With SevenNet-l3i5 (machine-learned potential), we obtain for Ti2W (No. 139) an average volume per atom of 16 Å³ per atom.
With r²SCAN+rVV10+SOC, we obtain for TiW3 (R-3m) an average volume per atom of 16 Å³ per atom.
Calculations on Pt2TiPdSiGe (P4mm) with PBEsol yield an average volume per atom of 15 Å³ per atom.
With r2SCAN, we obtain for ZrRhCuSi2 (No. 22) an average volume per atom of 15 Å³ per atom.
With rVV10, we obtain for ordered Hf0.6Zr0.4S0.8Se1.2 (No. 8) an average volume per atom of 25 Å³ per atom.
With PBEsol, we obtain for Cd2HgTe3 (Cc) an average volume per atom of 34 Å³ per atom.
Calculations on WCr2 (No. 194) with PET-OMat-S (machine-learned potential) yield an average volume per atom of 13 Å³ per atom.
With PBEsol, we obtain for KPbBi (No. 186) an average volume per atom of 39 Å³ per atom.
With PBEsol, we obtain for HfMnO4 (No. 13) (remark: not the ground state) an average volume per atom of 10 Å³ per atom.
Calculations on wurtzite lithium bromide (No. 186) with PET-OMAD-S (machine-learned potential) yield an average volume per atom of 24 Å³ per atom. In the lab, LiBr (Fm-3m) shows a volume of 20.81 Å³/atom (diffraction).
Calculations on Cs2SrCdAs2 (No. 115) with PBEsol yield an average volume per atom of 34 Å³ per atom.
Calculations on YSc2GaC (No. 123) with HSE06 yield an average volume per atom of 19 Å³ per atom.